Calculated properties

Crystal; Space group; Case; Functional; Remark; Result; experiment
NbZr; #11; (001) surface, 5.7 Å thick film; DFT (PBEsol); -; density of states N(E) averaged over approximately E_F ± 0.2 eV 1.668 states/eV per atom; -
AlTaCSi; R3m; (11-20) surface, 9.1 Å film; DFT (PBEsol); -; electron work function 4.12 eV; -
AlHf2Ru3; #164; -; DFT (PBE); -; formation energy per atom -0.79 eV/atom; -
CGe3Si4; #215; Ge_C⁰, 32-atom simulation cell; DFT (r2SCAN); -; density of states N(E) averaged over approximately E_F ± 0.4 eV 0.031 states/eV per atom; -
C2TaV; #166; (11-20) surface, 7.7 Å thick film; DFT (PBE); -; density of states N(E) averaged over approximately E_F ± 0.2 eV 0.637 states/eV per atom; -
Nb3Si8W; #71; (010) surface, 12.2 Å thick film; r2SCAN+SOC; -; electron work function 4.33 eV; -
rock-salt zirconium(III) nitride; #225; (001) surface, 6.8 Å thick film; rVV10; doubtful: it includes the strain energy of another functional's geometry; E_surf 1.62 J m-2; -
Ag3Hg; #221; -; DFT-LDA; -; "density of states N(E) averaged over approximately E_F ± 0.2 eV 0.251 states/eV per atom; mean Fermi speed 13.28 10⁵ m/s"; -
C2NbZr; #166; -; vdW-DF-cx; -; density of states N(E) averaged over approximately E_F ± 0.4 eV 0.306 states/eV per atom; -
ordered InSe0.5S0.5; #164; -; PBE+D3; -; hole eff. mass (directional harmonic avg.) 0.175 m_0; -
O4RuW; #65; N_O (next to 2 Ru and 1 W), 25% N-doped, -2% (010) epitaxial strain ({110} in tetragonal indexing); DFT (PBEsol); doubtful: the average over energy may be far from the value at the Fermi level itself, and can even change the other way; density of states N(E) averaged over approximately E_F ± 0.4 eV 0.462 states/eV per atom; -
InO3Ti; #161; -; PBE+rVV10L; -; "density of states N(E) averaged over approximately E_F ± 0.4 eV 0.490 states/eV per atom; spin polarization near the Fermi level 51.11 %; largest on-site spin moment 0.537 μ_B"; -
alpha-quartz GeO2; P3121; (0001) surface, 9.5 Å film; DFT (PBEsol); -; ionization energy 8.25 eV; -
ordered Ge0.25Si0.75; #160; F_i⁰, 32-atom simulation cell; DFT (PBEsol); -; "computed width of the largest electronic gap close to E_F 0.487 eV; computed energy gap between occupied and unoccupied states 0.000 eV"; -
ordered In0.5Al0.5P; #160; -; hybrid DFT (HSE06); -; computed direct gap E_g,dir 2.270 eV; In0.5Al0.5P (alloy, F-43m): smallest direct gap = 2.69 eV (film, 5 K)
ClF3Na4; #221; -; MACE-MPA-0 (machine-learned potential); -; bulk modulus B 35 GPa; -